Calculated properties

| formula | space group | system | functional | remark | result | expt. |
|---|---|---|---|---|---|---|
| Hf2S | P63/mmc | - | PBE | - | cell volume per atom 19.5 A^3/atom | - |
| MgFe2O4 | Fd-3m | - | PBEsol | not the ground state | cell volume per atom 10.7 A^3/atom | volume 10.43 Å³/atom (diffraction) |
| MgZnO2 | Pmn21 | V(Mg)[0], biaxially strained by +0.8% in the (001) plane ({0001} in hexagonal notation), cell of 32 atoms, elemental reference states | PBEsol+D3(BJ) | - | formation energy E_f 8.82 eV | - |
| NiCuAl | P3m1 | - | EAM (force field) | doubtful: it relaxed to a cell whose proportions differ from the given one's by over 8% | elastic stiffness coefficient c44 20.82 GPa | - |
| Co2CSe | Pmn21 | - | PW91 | - | mean density of states in a window of roughly ±0.2 eV centred on E_F 0.686 states/eV per atom | - |
| CuAu-I-type NiMn | - | (110) surface, 10.2 Å slab | MACE-MPA-0 (machine-learned potential) | - | surface energy per unit area 1.71 J/m2 | - |
| Hf4C3N | R-3m | (11-20) surface, 4.9 Å slab | r2SCAN | - | mean density of states in a window of roughly ±0.2 eV centred on E_F 0.417 states/eV per atom | - |
| BaSnPCl | R3m | sheet, 4 layers | LDA | - | theoretical energy band gap 0.00 eV | - |
| Mg3Zn2CdTe6 | Cm | - | PBEsol | - | mean interatomic distance between cadmium and its 4 nearest neighbouring atoms 2.827 Å; mean interatomic distance between zinc and its 4 nearest neighbouring atoms 2.655 Å | - |
| K4ZnPAs | R3m | - | HSE06@PBE | - | theoretical energy band gap 1.54 eV | - |
| rock salt CdO | - | - | CHGNet 0.3.0 (machine-learned potential) | - | cell volume per atom 13.6 A^3/atom | volume 12.95 Å³/atom (diffraction) |
| MgZn3O4 | Cm | (010) surface, 8.1 Å film | PBEsol | - | ionization potential (IP) 5.90 eV | - |
| KLaO2 | R-3m | V(K)[0], 28-atom host supercell | SCAN | - | total magnetic moment per cell 1 Bohr magnetons; highest spin magnetic moment among all atomic sites 0.092 Bohr magnetons | - |
| half-Heusler ScAuSn | - | (110) surface, 9.2 Å slab | PBE | - | vacuum work function 4.03 eV | - |
| SiC | C2/m | (100) surface, 19.9 Å film | r2SCAN | - | surface energy per unit area 1.41 J/m2 | SiC (phase not stated): mean surface energy 2.8 J/m² (ceramic) |
| In2GaAsSb2 | Pm | In(As)[0] (next to 2 Ga and 2 In), 24-atom host supercell | PBEsol | doubtful | total magnetic moment per cell 0.202 Bohr magnetons; highest spin magnetic moment among all atomic sites 0.045 Bohr magnetons | - |
| NbSiC2 | P3m1 | Ga substituting for Si (site 2 of 2), 25% Ga | PBE | - | mean density of states in a window of roughly ±0.4 eV centred on E_F 0.276 states/eV per atom | - |
| Cu | - | slab model of the (001) surface, ~11 Å thick, outermost Cu replaced by Ir | optB86b-vdW | - | mean density of states in a window of roughly ±0.2 eV centred on E_F 0.960 states/eV per atom | - |
| Ga3Al2As5 | Cm | Cd(Ga) (site 1 of 3), 1 in every 9 substituted | MACE-MPA-0+D3(BJ) (machine-learned potential) | - | ΔE_sub 0.97 eV | - |
| BAs | Fmm2 | 2D form, 2L | PBE | doubtful: the cell's symmetry or starting geometry may have kept it from a lower structure | ionization potential (IP) 4.78 eV | - |
| RuCuAl4 | P4/nmm | - | PBE+rVV10L | - | mean density of states in a window of roughly ±0.4 eV centred on E_F 0.425 states/eV per atom | - |
| MnP-type NiSi | Pnma | (001) surface, 5.6 Å slab | PBE | - | mean density of states in a window of roughly ±0.2 eV centred on E_F 0.657 states/eV per atom | - |
| WMoSSe3 | P3m1 | - | HSE06 | - | theoretical maximum gap around the Fermi energy 1.198 eV; theoretical highest occupied to lowest unoccupied eigenvalue gap 1.198 eV | - |
| TiRuIrAl | P4mm | Ru(Ir)[0], 32-site supercell, all Δμ = 0 relative to the elemental phases | PET-OMat-S+D3(BJ) (machine-learned potential) | - | formation energy E_f 0.26 eV | - |